Simulation summary

formula; space group; system; method; result; measured
trigonal Se; -; [11-20] axis strained uniaxially by -2.25%; r2SCAN+D3(BJ); me* 0.21 m0; -
tetragonal TaRuCoAl; P4mm, tetragonal; -; DFT-PBEsol; bulk modulus K 225 GPa; -
rhombohedral CsBrF₆; R-3, rhombohedral; [0001] axis strained uniaxially by -1.5%; DFT-PBEsol; volume per atom 18 Å^3/atom; unstrained CsBrF6 (R-3): volume 17.48 Å³/atom (diffraction)
orthorhombic Pb₂ZrTiO₆; Pmm2, orthorhombic; -1.6% (001) biaxial strain; DFT-PBEsol; "lattice parameter a 3.948 Å; cell parameter along the b axis 7.814 Å; cell parameter along the c axis 4.395 Å; density 7.956 g/cm³; ⟨dNN⟩ 2.027 Å; shortest Pb–neighbor distance in the first coordination shell 2.474 Å"; -